Calculated properties

compound & symmetry & theory & result & experimental value \\
\hline
Ba₂Ge₂Bi & P2₁/m & r²SCAN & volume 37.2 Å³/atom & - \\
In3GaO6 & Ia-3 & r²SCAN & bulk modulus 177 GPa & - \\
CuAl₂O₄ (copper aluminate) & I4₁/amd & r2SCANh & formation energy -2.58 eV/atom & CuAl2O4 (Fd-3m): formation enthalpy -2.701 eV/atom (powder, DSC of the reaction with CO) \\
Au₃YP₂ & C2/m & PET-MAD, harmonic, on a structure that the potential relaxed and DFT didn't & lowest optical phonon at Γ (negative if imaginary) by a learned potential 54 cm⁻¹; highest phonon at Γ without the LO shift by a learned potential 325 cm⁻¹; lowest phonon among the waves that double the cell (negative if imaginary) by a learned potential 19 cm⁻¹; most imaginary phonon (negative, or 0 if there is none) by a learned potential 0 cm⁻¹; top of the phonon spectrum by a learned potential 344 cm⁻¹; mean phonon frequency by a learned potential 152 cm⁻¹ & - \\